First-principles data

- K2SmP2S7 in C2, (20-1) surface, ending in S over SmS3, from the bulk band edges: hybrid DFT (HSE06) (remark: 4f levels left out) ionization energy 6.14 eV
- PtP₂O₇ in No. 14, (11-1) facet, O termination above O (out of 3 O), O, P, PO₂, O, 2 O (out of 3 O) and O, from the bulk band edges: hybrid DFT (HSE06) ionization energy 10.94 eV
- ErNaSe₂ in No. 166, (0001) facet, half a plane of Na termination above Se, from the bulk band edges: DFT (r2SCAN) (remark: 4f levels left out) ionization energy 3.22 eV
- hexagonal K2SiF6 in P63mc, (10-10) surface, ending in half a plane of K over F, from the bulk band edges: hybrid DFT (HSE06) ionization energy 8.84 eV
- Al4SnO7 in Pmn21, (100) surface, ending in AlO over O, from the bulk band edges: DFT (r2SCAN) ionization energy 6.51 eV
- NiSrC₂ in No. 38, (102) facet, Ni termination above Sr, from the bulk band edges: DFT (r2SCAN) ionization energy 3.01 eV
- K₄GeO₄ in No. 2, (101) facet, K termination above K and 2 O, from the bulk band edges: DFT (r2SCAN) ionization energy 2.78 eV
- GaAg₂BS₄ in No. 82, (110) facet, S termination above AgB, from the bulk band edges: hybrid DFT (HSE06) ionization energy 6.44 eV
- Ti₄Gd₂O₁₁ in No. 15, (10-1) facet, O termination above O and Gd, from the bulk band edges: DFT (r2SCAN) ionization energy 7.56 eV
- Ti₂Mg₂BaO₇ in No. 44, (110) facet, half a plane of O termination above MgO, from the bulk band edges: hybrid DFT (HSE06) ionization energy 7.07 eV
- GaBiY₂S₆ in No. 11, (100) facet, Bi termination above half a plane of S and S, from the bulk band edges: hybrid DFT (HSE06) ionization energy 4.54 eV
- MoY₂O₆ in No. 136, (001) facet, Y termination above 2 O, from the bulk band edges: DFT (r2SCAN) ionization energy 4.18 eV
- Sr3Ga3N5 in P-1, (010) surface, ending in N over Sr, from the bulk band edges: DFT (r2SCAN) ionization energy 3.38 eV
- SrRh2F11 in I4/mcm, (101) surface, ending in F over F, from the bulk band edges: DFT (r2SCAN) ionization energy 7.88 eV
- AlLaO₃ in No. 74, (121) facet, 2 O termination above O, from the bulk band edges: DFT (r2SCAN) ionization energy 6.74 eV
- ZnBa₂S₃ in No. 62, (001) facet, Zn termination above S, from the bulk band edges: r2SCAN+rVV10 ionization energy 5.60 eV
- NiCO3 in R-3c, (01-18) surface, ending in O over NiCO, from the bulk band edges: r2SCAN+U ionization energy 7.28 eV
- NbP₂S₈ in No. 118, (101) facet, S (out of PS) termination above P, from the bulk band edges: DFT (r2SCAN) ionization energy 5.80 eV
- HfSe₂S in No. 11, (100) facet, Se termination above S, from the bulk band edges: r2SCAN+rVV10 ionization energy 5.40 eV
- CrCuO₂ in No. 166, (01-12) facet, O termination above CuCr, from the bulk band edges: hybrid DFT (HSE06) ionization energy 5.65 eV
- MnMgSi₂O₆ in No. 15, (110) facet, O termination above Mn, from the bulk band edges: r2SCAN+U ionization energy 6.41 eV
- MgCdTe2 in P3m1, (10-10) surface, ending in MgTe over CdTe, from the bulk band edges: r2SCAN+rVV10 ionization energy 5.74 eV
- NbFeO₄ in No. 12, (010) facet, half a plane of NbFeO4 termination above NbFeO4, from the bulk band edges: r2SCAN+U ionization energy 6.96 eV
- Sb2Se3 in C2/m, (20-1) surface, ending in Se over Sb, from the bulk band edges: r2SCAN+rVV10 ionization energy 4.84 eV; vs lab value: Sb2Se3 (orthorhombic, Pbnm setting, Pnma): ionisation energy = 5.13 eV ((100) face, XPS valence band edge and secondary electron cut-off)
- C₆H₁₂N₂NiO₆ in No. 4, (101) facet, H (out of CH) termination above OH₃ (out of CONH₃), H, half a plane of H, H, CN (out of CONH₃), CN, CH, 2 H, C (out of CH) and Ni, from the bulk band edges: r2SCAN+U+rVV10 ionization energy 4.63 eV
- HgCs₃Cl₅ in No. 62, (011) facet, Cl termination above Cl and Cs, from the bulk band edges: r2SCAN+rVV10 ionization energy 6.83 eV
- Ca2GeB2O7 in P-421m, (201) surface, ending in O over O, O and B, from the bulk band edges: hybrid DFT (HSE06) ionization energy 7.02 eV
- Mg₂Ag₂SeO₆ in No. 12, (010) facet, AgMg termination above 2 O, from the bulk band edges: hybrid DFT (HSE06) ionization energy 4.93 eV
- LiAlSi in F-43m, (311) surface, ending in half a plane of Si over Al, from the bulk band edges: DFT (r2SCAN) ionization energy 4.16 eV
- NdNaSe₂ in No. 166, (10-14) facet, NdNaSe2 termination above NdNaSe2, from the bulk band edges: r2SCAN+rVV10 (remark: 4f levels left out) ionization energy 5.26 eV
- Bi₂TeO₆ in No. 64, (110) facet, half a plane of TeO₂ termination above O, from the bulk band edges: hybrid DFT (HSE06) ionization energy 7.46 eV
- ZnYPO in No. 166, (0001) facet, Zn termination above P, from the bulk band edges: hybrid DFT (HSE06) ionization energy 4.52 eV